First-principles data

We ran B3LYP on Cu$_{2}$SiO$_{3}$ (Cmc2$_{1}$, orthorhombic) and found that its volume is 13 Å³/atom. We ran r2SCAN meta-GGA on ZrGe2 (Cmmm) and found that its volume is 18 Å³/atom. Measurements on ZrGe2 (Cmcm) find a volume of 17.78 Å³/atom (diffraction). We ran r2SCAN meta-GGA on In2Zr6C3S6 (R-3) and found that its volume is 19 Å³/atom. When Cu3Au-type MnPt$_{3}$ is calculated with r2SCAN meta-GGA, the volume is 15 Å³/atom. When it is measured, the volume is 14.83 Å³/atom (diffraction). We ran r2SCAN meta-GGA on Chevrel-phase ThMo$_{6}$S$_{8}$ and found that its volume is 18 Å³/atom. We ran r2SCAN+rVV10 on AlNbCl$_{8}$ (C2/c, monoclinic) and found that its volume is 24 Å³/atom. When Sr$_{4}$NiO$_{6}$ (R-3c, rhombohedral) is calculated with r2SCAN meta-GGA, the volume is 14 Å³/atom. When KPt5 (P6/mmm) is calculated with r2SCAN meta-GGA, the volume is 19 Å³/atom.